Computed values

r2SCAN+U gives Ca8PbCu7F32 [Cmmm] a bulk modulus K of 78 GPa. r2SCAN+rVV10 gives In24GeBi22Te [P4mm] a magnetic moment of 0.0 Bohr magnetons per atom. DFT-r2SCAN gives Nb5Re2Os [I4/mmm] a bulk modulus K of 255 GPa. When TlSbO3 (P6322) is measured, the volume is 17.40 Å³/atom (diffraction). r2SCAN+rVV10 gives TlSbO3 [R3m] a V/N of 15 Å³/atom.